Simulation summary

r²SCAN run on orthorhombic Ge1 Hf3 O8 (space group No. 65), P = 3 GPa finished: lattice constant a = 7.024 Å, lattice constant b = 9.919 Å, lattice constant c = 3.495 Å, density = 10.04 g/cm³, mean distance to the nearest neighbour = 2.113 Å, shortest distance from O to its first shell of neighbours = 2.086 Å
GGA-PBEsol run on monoclinic Cr1 Cu1 Hf1 Se4 (space group No. 10), [001] axis strained uniaxially by -2% finished: lattice constant a = 6.275 Å, lattice constant b = 3.688 Å, lattice constant c = 11.68 Å, density = 7.497 g/cm³, mean distance to the nearest neighbour = 2.530 Å, shortest distance from Cu to its first shell of neighbours = 2.471 Å
GGA-PBE run on monoclinic Al1 Ga2 In1 Sb4 (space group No. 8), [100] axis strained uniaxially by +1.5% finished: lattice constant a = 15.05 Å, lattice constant b = 4.462 Å, lattice constant c = 7.728 Å, density = 4.998 g/cm³, mean distance to the nearest neighbour = 2.720 Å, shortest distance from Al to its first shell of neighbours = 2.712 Å
GGA-PBEsol run on alpha-Si₃N₄ (space group No. 159), [11̄00] axis strained uniaxially by +1% finished: lattice constant a = 7.826 Å, lattice constant c = 5.624 Å, density = 3.144 g/cm³, mean distance to the nearest neighbour = 1.734 Å, shortest distance from N to its first shell of neighbours = 1.727 Å, longest distance from N to its first shell of neighbours = 1.756 Å; vs measured: unstrained Si3N4 (α, P31c): density = 3.2 g/cm³ (300 K); unstrained Si3N4 (α, hexagonal, P31c): a = 7.8 Å
PBE+D3(BJ) run on monoclinic In2 S1 Se1 (space group No. 6), -2.4% biaxial strain parallel to (001) finished: lattice constant a = 6.687 Å, lattice constant b = 3.864 Å, lattice constant c = 16.81 Å, density = 5.252 g/cm³, mean distance to the nearest neighbour = 2.563 Å, shortest distance from S to its first shell of neighbours = 2.521 Å
GGA-PBEsol run on cubic O6 Sb1 Sr1 Ta1 (space group No. 216) finished: lattice constant a = 7.876 Å, density = 6.611 g/cm³, mean distance to the nearest neighbour = 2.058 Å
PBE+U run on monoclinic Cr2 O5 Se1 (space group No. 12) finished: lattice constant a = 9.927 Å, lattice constant b = 6.816 Å, lattice constant c = 8.169 Å, β of the conventional cell = 121.5 °
LDA run on rhombohedral Al1 In1 N1 Sb1 (space group No. 160), -1% biaxial strain parallel to (0001) finished: lattice constant a = 3.805 Å, lattice constant c = 19.73 Å, density = 5.590 g/cm³, mean distance to the nearest neighbour = 2.135 Å, shortest distance from N to its first shell of neighbours = 1.847 Å, longest distance from N to its first shell of neighbours = 1.847 Å
GGA-PBEsol run on Sr2ZrRuO6 (space group I4/m) finished: lattice constant a = 5.629 Å, lattice constant c = 8.073 Å, density = 6.018 g/cm³, mean distance to the nearest neighbour = 2.109 Å, shortest distance from Ru to its first shell of neighbours = 1.972 Å, longest distance from Ru to its first shell of neighbours = 1.974 Å
PBE+U run on orthorhombic Al2 Mn2 O9 Sb2 (space group No. 55) finished: lattice constant a = 7.709 Å, lattice constant b = 8.439 Å, lattice constant c = 5.928 Å
GGA-PBEsol run on HfZr2O6 (space group P-3m1) finished: lattice constant a = 3.569 Å, lattice constant c = 8.743 Å, density = 7.867 g/cm³, mean distance to the nearest neighbour = 2.179 Å
GGA-PBEsol run on tetragonal Cl4 Na2 Ni1 (space group No. 141) finished: lattice constant a = 7.771 Å, lattice constant c = 10.46 Å, density = 2.592 g/cm³, mean distance to the nearest neighbour = 2.386 Å, shortest distance from Ni to its first shell of neighbours = 2.232 Å, longest distance from Ni to its first shell of neighbours = 2.232 Å
r²SCAN run on lautite (CuAsS) (space group No. 62) finished: lattice constant a = 11.34 Å, lattice constant b = 3.770 Å, lattice constant c = 5.410 Å, density = 4.899 g/cm³, mean distance to the nearest neighbour = 2.270 Å, shortest distance from S to its first shell of neighbours = 2.267 Å; vs measured: a = 11.356, b = 3.754, c = 5.453 Å (diffraction, on the paper's own axes); CuAsS (lautite, Pna21): density = 4.9 g/cm³ (measured)
GGA-PBE run on hexagonal MnCoGe (space group No. 194), +2.4% biaxial strain parallel to (0001) finished: lattice constant a = 4.178 Å, lattice constant c = 5.064 Å, density = 8.091 g/cm³, mean distance to the nearest neighbour = 2.452 Å, shortest distance from Mn to its first shell of neighbours = 2.532 Å, longest distance from Mn to its first shell of neighbours = 2.724 Å; vs measured: unstrained MnCoGe (P63/mmc): a = 4.067, c = 5.284 Å (neutron diffraction)
GGA-PBEsol run on face-centered cubic Rh, P = 2.5 GPa finished: lattice constant a = 3.769 Å, density = 12.77 g/cm³, mean distance to the nearest neighbour = 2.665 Å, shortest distance from Rh to its first shell of neighbours = 2.665 Å, longest distance from Rh to its first shell of neighbours = 2.665 Å, change in volume = -0.826 %; vs measured: Rh (fcc, Fm-3m) at ambient pressure: a = 3.8 Å (298 K), density = 12.4 g/cm³ (298 K)
GGA-PBEsol run on rhombohedral Y2 Zn17 (space group No. 166), [0001] axis strained uniaxially by +1.2% finished: lattice constant a = 8.792 Å, lattice constant c = 13.04 Å, density = 7.361 g/cm³, mean distance to the nearest neighbour = 2.592 Å, shortest distance from Y to its first shell of neighbours = 3.070 Å, longest distance from Y to its first shell of neighbours = 3.401 Å; vs measured: unstrained Y2 Zn17 (R-3m): a = 8.972, c = 13.141 Å (diffraction)
GGA-PBEsol run on tetragonal Mg1 Te3 (space group No. 113), -2% biaxial strain parallel to (001) finished: lattice constant a = 7.616 Å, lattice constant c = 4.432 Å, density = 5.259 g/cm³, mean distance to the nearest neighbour = 2.823 Å, shortest distance from Mg to its first shell of neighbours = 2.812 Å, longest distance from Mg to its first shell of neighbours = 2.812 Å
GGA-PBEsol run on tetragonal La2 O6 Si1 Zn1 (space group No. 123) finished: lattice constant a = 3.818 Å, lattice constant c = 7.650 Å, density = 6.957 g/cm³, mean distance to the nearest neighbour = 1.987 Å
GGA-PBEsol run on orthorhombic Al4 Co1 Cu1 Ni2 (space group No. 47), [010] axis strained uniaxially by +2% finished: lattice constant a = 2.841 Å, lattice constant b = 5.858 Å, lattice constant c = 5.737 Å, density = 6.048 g/cm³, mean distance to the nearest neighbour = 2.478 Å, shortest distance from Cu to its first shell of neighbours = 2.527 Å
GGA-PBE run on orthorhombic Ba1 O6 Pb1 Sn2 (space group No. 25), P = 8 GPa finished: lattice constant a = 4.097 Å, lattice constant b = 8.176 Å, lattice constant c = 4.099 Å, density = 8.199 g/cm³, mean distance to the nearest neighbour = 2.176 Å, shortest distance from Sn to its first shell of neighbours = 2.025 Å
GGA-PBE run on MoSiC2 (space group P63mc), +2% biaxial strain in the (0001) plane finished: lattice constant a = 3.176 Å, lattice constant c = 11.06 Å, density = 5.087 g/cm³, mean distance to the nearest neighbour = 1.956 Å, shortest distance from Si to its first shell of neighbours = 1.918 Å, longest distance from Si to its first shell of neighbours = 1.953 Å
GGA-PBEsol run on monoclinic Al2 Ga1 Li3 O6 (space group No. 12) finished: lattice constant a = 4.923 Å, lattice constant b = 8.526 Å, lattice constant c = 5.035 Å, density = 3.998 g/cm³, mean distance to the nearest neighbour = 1.966 Å, β of the conventional cell = 109.0 °
GGA-PBEsol run on HfSnO4 (space group Pmmn), at 8 GPa finished: lattice constant a = 3.504 Å, lattice constant b = 3.545 Å, lattice constant c = 10.34 Å, density = 9.343 g/cm³, mean distance to the nearest neighbour = 2.032 Å, mean distance from the Sn site to its 8 nearest neighbours = 2.206 Å
GGA-PBE run on FeTaS4 (space group Cmmm), +1% biaxial strain in the (001) plane finished: lattice constant a = 7.947 Å, lattice constant b = 8.245 Å, lattice constant c = 3.399 Å, density = 5.444 g/cm³, mean distance to the nearest neighbour = 2.327 Å, shortest distance from S to its first shell of neighbours = 2.247 Å